Computed values

Within PBE+D3(BJ), the (11-20) surface of Al2NP (P3m1) (7.0 Å film) is found to have a calculated band gap of 1.5 eV.
The Li_{Cd} defect in trigonal ordered Cd0.125Zn0.875S (P3m1, #156) (1 out of 4) was studied in DFT-PBE, where its substitution energy equals -0.2 eV.
Experimentally, SiC (phase not stated) has a mean surface energy of 2.8 J/m² (ceramic). the hexagonal SiC (10-10) surface (P6_3/mmc, #194) (7.4 Å thick film) was studied in DFT-PBE (remark: doubtful: it includes the strain energy of another functional's geometry), where its surface energy equals 2.9 J/m².
Within r2SCAN+rVV10, monoclinic Ga3In2AlP6 (Cm, #8) (remark: doubtful: it includes the strain energy of another functional's geometry) is found to have an energy of formation of -0.5 eV per atom.
Within DFT-PBE, the trigonal Ga3P2As (11-20) surface (P3m1, #156) (5.9 Å thick film) is found to have a mean distance to the nearest neighbour of 2.382 Å, a distance between the film's outermost nuclei of 4.590 Å and a shortest distance between two atoms of 2.343 Å.
Within PBE0@PBE, the Na_{K} defect in tetragonal ordered K0.5Rb0.5H (P4/mmm, #123) (1 out of 8) is found to have a calculated widest gap near the Fermi level of 4.294 eV and a calculated gap between filled and empty levels of 4.294 eV.
Within DFT-HSE06, a two-dimensional crystal of monoclinic TaInS2Se2 (Pm, #6) (layer count 1) (remark: doubtful) is found to have an ionization potential of 6.1 eV.
A two-dimensional crystal of monoclinic ReMoS2Te2 (Cm, #8) (layer count 1) was studied in r2SCAN+rVV10, where its density of states within about 0.2 eV of the Fermi level equals 0.483 states/eV per atom.
Within DFT (LDA), the orthorhombic CoMnSi (100) surface (Pnma, #62) (8.6 Å thick film) is found to have a density of states within about 0.2 eV of the Fermi level of 0.811 states/eV per atom, a spin polarisation near the Fermi level of -20.66 % and a largest spin moment on one atom of 3.680 μB.
the orthorhombic ordered TaAs0.5P0.5 (010) surface (Imm2, #44) (5.1 Å thick film) was studied in DFT-PBEsol, where its density of states within about 0.2 eV of the Fermi level equals 0.936 states/eV per atom.
Within PBE+D3(BJ), a two-dimensional crystal of monoclinic PtHfSe2Te2 (Pm, #6) (2 monolayers) is found to have a mean distance to the nearest neighbour of 2.614 Å, a height between the outermost atoms of 9.812 Å and a mean spacing of the layers of 6.201 Å.
Experimentally, GaSe (phase not stated) has an electron affinity of 3.35 eV. A two-dimensional crystal of hexagonal GaSe (P-6m2, #187) (4 monolayers) was studied in PBE+D3(BJ), where its electron affinity equals 4.1 eV.
Within SevenNet-l3i5 (machine-learned potential), the rhombohedral ordered CdS0.5Se0.5 (11-20) surface (R-3m, #166) (6.0 Å thick film) is found to have a surface energy of 0.6 J/m².
P substituting for C (next to 2 Mo, 3 Ta and 1 W) in Ta2WMoC4 (C2) (1 in 12) was studied in DFT-PBEsol, where its density of states within about 0.4 eV of the Fermi level equals 0.484 states/eV per atom.
When bulk MgSb2O6 (P42/mnm) is measured, the optical gap is 4.3 eV (powder, optical). Within DFT-PBE, the trirutile MgSb2O6 (100) surface (9.5 Å thick film) is found to have a calculated band gap of 1.6 eV.
Within PET-OMat-S (machine-learned potential), the Au_{Pd} defect in tetragonal PdIrGe (P4/nmm, #129) (1 out of 8) is found to have a substitution energy of 0.5 eV.